Computed values

SevenNet-l3i5 (machine-learned potential) run on PtGeSi (space group #189), at 3 GPa finished: volume = 16.1 Å3/atom
CHGNet 0.3.0 (machine-learned potential) run on layered perovskite KLaTiO4, +1% (001) biaxial strain finished: volume = 14.7 Å3/atom [observed: unstrained KLaTiO4 (P4/nmm): volume = 14.20 Å³/atom (298 K, diffraction)]
HSE06@PBE run on InAl3P2As2 (space group Pmm2), at 0.5 GPa finished: computed minimum direct band gap = 2.029 eV
EAM (force field) run on Cu2Co5Ni (space group #123) (remark: without LO-TO splitting) finished: ω_max(Γ) = 311 cm-1
r²SCAN+rVV10 run on In2SbCl (space group #166) finished: DOS within ~0.2 eV of EF = 0.432 states/eV per atom
PBE+D3(BJ) run on CdSnMgO3 (space group #99) finished: orientationally averaged effective hole mass (harmonic average) = 0.674 m₀
PET-OMat-S (machine-learned potential) run on CrTiCN (space group #160), +1% (0001) biaxial strain (remark: not the ground state) finished: strain-induced change in total energy = 2.780 meV/atom, average in-plane stress (tensile positive) = 4.789 GPa
revTPSS run on In2AsSb (space group #115) finished: volume = 31.8 Å3/atom
PBEsol run on HfZrTiGeO8 (space group #82) finished: E_f = -3.06 eV/atom
LDA run on Ag2CdIn (space group #25) finished: computed Eg = 0.00 eV
r²SCAN run on MnFePdNi5 (space group #123) (remark: doubtful) finished: DOS within ~0.2 eV of EF = 0.469 states/eV per atom, near-EF spin polarization = -39.24 %
PBEsol run on TaNbN2 (space group #25), applied [100]–[001] shear of +4.5% finished: DOS within ~0.2 eV of EF = 0.073 states/eV per atom, strain-induced change in total energy = 16.58 meV/atom, tangential stress = 11.04 GPa
SCAN run on Zn2SeS (space group #115) (remark: doubtful) finished: lowest q = 0 optical phonon frequency ν_opt (minus sign if imaginary) = 81.52 cm-1
PBEsol run on IrMoO5 (space group #38), +2.4% (001) biaxial strain finished: DOS within ~0.2 eV of EF = 0.311 states/eV per atom, strain-induced change in total energy = 23.97 meV/atom, average in-plane stress (tensile positive) = 12.08 GPa
PBEsol run on elemental iron (space group #139), -1.5% equibiaxial strain in (001), other strain components zero finished: DOS within ~0.4 eV of EF = 1.275 states/eV per atom, largest local spin magnetic moment μ_spin = 1.185 μ_B, strain-induced change in total energy = 10.04 meV/atom, average in-plane stress (tensile positive) = -10.92 GPa [observed: unstrained Fe (γ (fcc)): ordered moment = 0.7 μB (for Fe, precipitates in fcc copper, 1.5-4.6 K, neutron diffraction)]
PBE run on Ta4MoWCo2 (space group P4/mmm), +2.25% biaxial strain in the (110) plane finished: volume = 16.2 Å3/atom
PBEsol run on Mn2FePtNi4 (space group Pmm2), -3% biaxial strain in the (010) plane finished: DOS within ~0.2 eV of EF = 1.163 states/eV per atom, near-EF spin polarization = 17.05 %, largest local spin magnetic moment μ_spin = 3.042 μ_B, strain-induced change in total energy = 19.47 meV/atom, average in-plane stress (tensile positive) = -9.753 GPa
PBE run on Hf3WO8 (space group Amm2) finished: computed Eg = 0.00 eV
PBEsol run on MgInAlO4 (space group #160), +1% [1-100] uniaxial strain finished: strain-induced change in total energy = 0.594 meV/atom, applied uniaxial stress (σ > 0 for tension) = 1.701 GPa
SevenNet-0 (machine-learned potential) run on Pb2HfZrO6 (space group #87) finished: lowest q = 0 optical phonon frequency ν_opt (minus sign if imaginary) = -89.09 cm-1
PBEsol run on MgGdGa (space group P-62m) finished: length of lattice vector a = 7.249 Å, lattice constant c = 4.419 Å, density = 6.224 g/cm³, ⟨dNN⟩ = 2.896 Å
PBEsol run on ScInAl2N4 (space group #156), -3% equibiaxial strain in (10-10), other strain components zero finished: static εr = 10.6
PET-OMat-S (machine-learned potential) run on TaTiC2 (space group #123) finished: E_f = -0.82 eV/atom
PBE run on RbNbF3 (space group #221), at 12 GPa finished: DOS within ~0.2 eV of EF = 1.016 states/eV per atom